First-principles data

compound & space group & case & expt. & method & remark & result \\
\hline
CdSbS2Br & C2/m & Si substituting for Sb, 16.7% Si & - & DFT-PBEsol & - & a-axis lattice constant 12.82 Å; unit-cell edge length b 3.875 Å; unit cell dimension c 9.527 Å; ⟨d⟩ from the doped site to its 5 NNs 2.496 Å; lattice volume change on a per-atom basis -0.935 % \\
C40 NbSi2 & P6422 & (0001) surface, 8.8 Å film & NbSi2 (P6222): work function = 4.34 eV & DFT-PBEsol & - & work function φ 4.05 eV \\
O₆Pb₂TiZr & Amm2, #38 & neutral vacancy on the oxygen sublattice (next to 2 Zr), relative to the pure elements, supercell of 30 atoms & - & DFT-PBEsol & - & E_f 5.13 eV \\
AsTa & I4₁md, #109 & - & - & optB88-vdW & - & volume per atom 17.7 A^3/atom \\
CoFePd & I4mm, #107 & neutral iron antisite on the palladium site, relative to the pure elements, supercell of 27 atoms & - & MACE-MPA-0 (machine-learned potential) & doubtful: it relaxed to a cell whose proportions differ from the given one's by over 8% & E_f 0.31 eV \\
MoSi₆Ti₂ (001) surface & C222, #21 & 13.0-Å-thick slab & - & DFT-PBE & - & near-Fermi-level density of states (DOS, window half-width ≈ 0.2 eV) 0.613 states/eV per atom \\
C₂Hf₂N₄Ti₃Zr & Amm2, #38 & - & - & DFT-PBE & - & theoretical density 8.385 g/cm^3; mean nearest-neighbour (NN) spacing 2.164 Å; a-axis lattice constant 4.455 Å; unit-cell edge length b 4.456 Å; unit cell dimension c 13.40 Å; mean nearest-neighbour (NN) distance of zirconium for a coordination number of 6 2.247 Å \\
AlGa₃N₄ & Cm, #8 & - & - & DFT-r2SCAN & - & average electron effective mass 0.22 m_e \\
Bi₂SeTe₂ & R3̄m, #166 & ultrathin sheet, 2 layers thick & bulk Bi2SeTe2 (R-3m): band gap = 0.3 eV & DFT (LDA) & - & theoretical direct band gap 0.519 eV \\
MgCuP & Pnma & - & a = 6.538, b = 3.839, c = 7.175 Å (powder XRD, on the paper's own axes) & DFT-PBEsol & - & a-axis lattice constant 6.461 Å; unit-cell edge length b 3.816 Å; unit cell dimension c 7.034 Å; theoretical density 4.551 g/cm^3; mean nearest-neighbour (NN) spacing 2.446 Å; smallest interatomic separation 2.379 Å \\
ReSi₄V (100) surface & C2/m, #12 & 11.6-Å-thick slab & - & DFT (LDA) & - & near-Fermi-level density of states (DOS, window half-width ≈ 0.2 eV) 0.577 states/eV per atom \\
Ag₂Th (101̄1) surface & P6/mmm, #191 & 10.3-Å-thick slab & - & PET-OMat-S (machine-learned potential) & - & specific surface energy 0.93 J/m^2 \\
Bi₂Tl & P6/mmm, #191 & germanium replacing thallium, 1 out of 12 & - & SevenNet-l3i5 (machine-learned potential) & - & substitution energy E_sub 0.68 eV \\
SeTe₅Zn₆ (100) surface & C2, #5 & 19.1-Å-thick slab & - & SevenNet-0+D3(BJ) (machine-learned potential) & - & specific surface energy 0.42 J/m^2 \\
2H-SiC & P63mc & Ga substituting for Si, 1 in 18 & - & SevenNet-l3i5 (machine-learned potential) & - & substitution energy E_sub 1.50 eV \\
BiSb₃Te₆ & Cm, #8 & neutral oxygen interstitial, relative to the pure elements, supercell of 30 atoms & - & MACE-MPA-0 (machine-learned potential) & doubtful: it includes the strain energy of another functional's geometry & E_f -0.68 eV \\
ScInN2 & R-3m & neutral Sc vacancy, 28-atom cell, from the pure elements & - & DFT-r2SCAN & doubtful: it includes the strain energy of another functional's geometry & E_f 9.53 eV \\
Ga₂SeTe & R3m, #160 & ultrathin sheet, 2 layers thick & - & rVV10 & - & cleavage energy Ecl 0.35 J/m^2 \\
Al₃AsSb₂ (112̄0) surface & P3m1, #156 & 6.4-Å-thick slab & - & DFT-PBE & - & conduction band minimum below the vacuum level 4.82 eV \\
Cu₃InO₂ & P2, #3 & nitrogen replacing oxygen (4-fold site), 25% N substitution & - & DFT-PBE & - & theoretical highest occupied to lowest unoccupied eigenvalue gap 0.000 eV \\
AuNiSb2 & P-3m1 & - & - & DFT-PBE & - & minimum optical phonon frequency ω_min at the Γ point (imaginary modes negative) 69.87 1/cm \\
CdSb & Pbca & (010) surface, 8.2 Å film & - & DFT-r2SCAN & - & conduction band minimum below the vacuum level 3.75 eV \\
NbSnPtSe5S & - & sheet & - & SCAN & doubtful: it includes the strain energy of another functional's geometry & heat of formation -0.51 eV/atom \\
Nb₅O₁₅Ta & P1, #1 & - & - & r2SCAN+D3(BJ)-ATM & doubtful: it includes the strain energy of another functional's geometry & heat of formation -2.87 eV/atom \\
MoNbSe₄ & Pmma, #51 & - & - & PBE+D3(BJ) & - & minimum optical phonon frequency ω_min at the Γ point (imaginary modes negative) 24.73 1/cm \\
rhombohedral NaNbO₃ (112̄0) surface & R3c, #161 & 11.0-Å-thick slab & - & DFT-PBE & - & conduction band minimum below the vacuum level 3.78 eV \\
Cl₆CsRbSn & F4̄3m, #216 & - & - & DFT-PBEsol & - & a-axis lattice constant 10.22 Å \\
PtSi₂Ti & - & (010)-oriented slab, film thickness ~13 Å, plane indexed on the ordered lattice, Ir replacing the outermost Pt atoms & - & DFT (LDA) & doubtful & near-Fermi-level density of states (DOS, window half-width ≈ 0.2 eV) 0.598 states/eV per atom \\
C₅Ta₂Zr₃ & R3̄m, #166 & nitrogen replacing carbon (site 3 of 3), 20% N substitution & - & WC & - & near-Fermi-level density of states (DOS, window half-width ≈ 0.4 eV) 0.274 states/eV per atom \\
B2 LuAu & Pm-3m & (110) surface, 5.0 Å film & - & DFT-PBE & - & specific surface energy 1.01 J/m^2 \\
C₃Ca₂CdN₆ & C2/m, #12 & - & - & DFT-r2SCAN & - & average electron effective mass 0.86 m_e \\
Br₃Cl₃Cs₂Zn₂ & P6̄m2, #187 & - & - & DFT-PBE & - & volume per atom 31.8 A^3/atom \\